Calculated properties

Compound & Symmetry & Case & Theory & Remark & Result & experimental value \\
\hline
tetragonal BaAl$_{2}$ZrO$_{6}$ & P4/mmm, no. 123 & - & DFT-PBEsol & without LO-TO splitting & highest phonon wavenumber at q = 0 (without LO–TO splitting) 848 cm⁻¹ & - \\
tetragonal PbSn$_{4}$Se$_{5}$ & I4/mmm, no. 139 & +2.25% [100] uniaxial strain, lateral dimensions fixed & DFT-PBEsol & doubtful: the k-mesh, or the interpolation on it, may be too coarse & average nearest-neighbour interatomic distance 2.968 Å; shortest Se nearest-neighbour distance 2.948 Å & - \\
MoSeTe & P-6m2 & +1.5% uniaxial strain along [1-100] & PBE+D3(BJ) & - & frequency of the lowest Γ-point optical mode (negative values denote imaginary frequencies) 30.66 cm⁻¹ & - \\
monoclinic Ga$_{3}$AlP$_{2}$As$_{2}$ & Pm, no. 6 & (001) biaxial strain, ε = -1.6% & DFT-PBE & - & cell length a 5.524 Å; b lattice parameter 3.913 Å; unit cell dimension c 8.032 Å; density ρ 4.285 g cm⁻³; average nearest-neighbour interatomic distance 2.391 Å; shortest P nearest-neighbour distance 2.374 Å & - \\
tetragonal In$_{3}$P$_{2}$Sb & I$\bar{4}$m2, no. 119 & - & SevenNet-l3i5 (machine-learned potential) & without LO-TO splitting & highest phonon wavenumber at q = 0 (without LO–TO splitting) 318 cm⁻¹ & In3P2Sb (alloy, F-43m): highest zone-centre phonon 295 cm⁻¹ (film, room-temperature Raman scattering) \\
orthorhombic MoFeCo & Cmcm, no. 63 & - & DFT-PBE & - & cell length a 4.725 Å; b lattice parameter 8.065 Å; unit cell dimension c 7.634 Å & - \\
CsCl-type YAg & - & - & SCAN & - & density of states within about 0.2 eV of the Fermi energy 0.574 states/eV per atom; average v$_{F}$ 6.277 10⁵ m/s & - \\
orthorhombic Pb$_{2}$AlNbO$_{6}$ & Pmm2, no. 25 & - & DFT-r2SCAN & doubtful & CBM effective mass 1.08 m0 & - \\
tetragonal AuAg$_{9}$InSn & P4mm, no. 99 & [001] axis strained uniaxially by -2% & DFT-PBEsol & - & density of states within about 0.4 eV of the Fermi energy 0.283 states/eV per atom; total energy per atom referenced to zero strain 1.320 meV/atom; axial stress under uniaxial loading (tensile positive) -1.190 GPa & - \\
L12 ScIr$_{3}$ & Pm$\bar{3}$m, no. 221 & - & DFT-r2SCAN & - & density of states within about 0.2 eV of the Fermi energy 0.985 states/eV per atom; G$_{H}$ 123.7 GPa; Hill-averaged Young's modulus 321.3 GPa; elastic constant C$_{11}$ 358.7 GPa; elastic constant C$_{12}$ 218.5 GPa; elastic constant C$_{44}$ 181.0 GPa & - \\
β-TaNO & P21/c & - & DFT-PBE & - & cell length a 5.008 Å; b lattice parameter 5.066 Å; unit cell dimension c 5.226 Å; density ρ 10.72 g cm⁻³; average nearest-neighbour interatomic distance 2.036 Å; conventional-cell β 99.71 degrees & a = 4.967, b = 5.035, c = 5.183 Å (baddeleyite (monoclinic), 300 K, powder XRD, on the paper's own axes) \\
monoclinic RbMg$_{4}$YAs$_{4}$ & P2/m, no. 10 & - & DFT-PBEsol & - & reciprocal of the direction-averaged inverse hole effective mass 0.220 m0 & - \\
rhombohedral Ge$_{2}$SiN$_{4}$ & R3m, no. 160 & (0001) biaxial strain, ε = +0.75% & PBE+D3 & - & reciprocal of the direction-averaged inverse hole effective mass 0.710 m0 & - \\
monoclinic In$_{2}$CrMnO$_{6}$ & P2$_{1}$/c, no. 14 & - & DFT-r2SCAN & - & highest spin moment of any atom 3.770 Bohr magnetons & - \\
monoclinic IrCuAl & C2/m, no. 12 & 4 GPa & PET-MAD-S 1.6 (machine-learned potential) & - & volume per atom 12.9 Å^3/atom & - \\
rhombohedral RuCo & R$\bar{3}$m, no. 166 & - & DFT-PBEsol & - & density ρ 11.12 g cm⁻³; average nearest-neighbour interatomic distance 2.549 Å; cell length a 2.583 Å; unit cell dimension c 12.41 Å; minimum distance from Ru to any other atom 2.549 Å & - \\
trigonal ordered In$_{0.5}$Ga$_{0.5}$N & P3m1, no. 156 & ordered P3m1 structure with 50% unlike-atom pairs & DFT (LDA) & - & energy relative to the P3m1 ordering with 25% unlike pairs -0.763 meV/atom & - \\
monoclinic SiO$_{2}$ & C2/c, no. 15 & (001) plane strained biaxially by -2.25%, remaining dimensions unchanged & DFT-PBEsol & - & total energy per atom referenced to zero strain 4.296 meV/atom; mean biaxial stress (tension positive) -2.431 GPa & - \\
sinoite (Si$_{2}$N$_{2}$O) & - & [001] axis strained uniaxially by +1% & PBEsol+D3 & - & total energy per atom referenced to zero strain 0.945 meV/atom; axial stress under uniaxial loading (tensile positive) 2.940 GPa & - \\
tetragonal PbGeC$_{2}$ & P$\bar{4}$m2, no. 115 & [110] axis strained uniaxially by +2% & GW (G0W0 from LDA) & - & calculated band gap 0.75 eV & - \\
hexagonal BN & P$\bar{6}$m2, no. 187 & input structure in space group P$\bar{6}$m2 & GW (G0W0 from PBE) & - & calculated minimum direct band gap 5.948 eV & BN (hexagonal (layered), P63/mmc): smallest direct gap 6.42 eV (film, 300 K, photocurrent excitation spectroscopy) \\
rhombohedral Zn$_{2}$SnGeO$_{6}$ & R3, no. 146 & (0001) biaxial strain, ε = +1% & rigid-ion Morse (force field) & - & total energy per atom referenced to zero strain 2.486 meV/atom; mean biaxial stress (tension positive) 3.847 GPa & - \\
orthorhombic NaNiSiO$_{4}$ & P2$_{1}$2$_{1}$2$_{1}$, no. 19 & - & DFT-r2SCAN & - & magnetic moment per atom 0.00 μ_B/atom & - \\
rhombohedral CsCoCl$_{3}$ & R$\bar{3}$m, no. 166 & - & MACE-MPA-0 (machine-learned potential) & not the ground state & E$_{form}$ -1.26 eV per atom & - \\
monoclinic TaNSe & P2$_{1}$/c, no. 14 & [010] axis strained uniaxially by -0.8% & DFT-r2SCAN & - & cell length a 5.595 Å; b lattice parameter 5.686 Å; unit cell dimension c 5.574 Å; density ρ 10.38 g cm⁻³; average nearest-neighbour interatomic distance 2.259 Å; shortest Se nearest-neighbour distance 2.616 Å & - \\
RhAgCuIn & Pmmm & - & vdW-DF-cx & - & E$_{form}$ -0.10 eV per atom & - \\
orthorhombic In$_{3}$GaAs$_{3}$Bi & Amm2, no. 38 & - & DFT-PBEsol & - & G$_{H}$ 20.80 GPa; Hill-averaged Young's modulus 54.69 GPa; ν (Hill average) 0.315; polycrystalline longitudinal elastic wave velocity v$_{l}$ 3.566 km/s; v$_{t}$ (polycrystal) 1.853 km/s; elastic-constant Debye temperature T$_{D}$ 200.8 K & - \\
NbS2 & - & sheet, on the lattice of MoS2 & DFT-PBE & - & electron work function 5.34 eV & - \\
monoclinic ZnSn$_{2}$GeO$_{4}$ & Cm, no. 8 & (100) biaxial strain, ε = -2.4% & rSCAN & - & calculated band gap 1.58 eV & - \\
hexagonal ScIn$_{3}$C$_{3}$ & P6$_{3}$/mmc, no. 194 & - & DFT-PBE & without LO-TO splitting & highest phonon wavenumber at q = 0 (without LO–TO splitting) 621 cm⁻¹ & - \\
3C-SiC & - & 2.5 GPa & DFT-PBE & - & cell length a 4.362 Å; density ρ 3.208 g cm⁻³; average nearest-neighbour interatomic distance 1.889 Å; shortest C nearest-neighbour distance 1.889 Å; largest C–ligand distance in the first coordination shell 1.889 Å; (V − V$_{0}$)/V$_{0}$ -1.146 % & SiC (fcc, F-43m) at ambient pressure: a = 4.35 Å; SiC (β, F-43m) at ambient pressure: density 3.2 g/cm³ (powder) \\
tetragonal ScTiN$_{2}$ & P4/mmm, no. 123 & 5 GPa & PET-OMat-S (machine-learned potential) & - & frequency of the lowest Γ-point optical mode (negative values denote imaginary frequencies) 279.7 cm⁻¹ & - \\